How well do first-principles methods describe anhydrous phase B (Mg14Si5O24)?

### Density
| source | value | notes |
|---|---|---|
| DFT-HSE06 | 3.43 g/cm³ | calculated |
| measured | 3.435 g/cm³ | anhydrous B, from X-ray cell |

### Volume
| source | value | notes |
|---|---|---|
| PET-MAD-S 1.6+D3(BJ) (machine-learned potential) | 9.611 Å³/atom | calculated |
| DFT-r2SCAN | 9.737 Å³/atom | calculated |
| DFT-PBEsol | 9.807 Å³/atom | calculated |
| AM05 | 9.968 Å³/atom | calculated |
| rigid-ion Morse (force field) | 10.04 Å³/atom | calculated |
| DFT-HSE06 | 9.735 Å³/atom | calculated |
| measured | 9.72 Å³/atom | diffraction |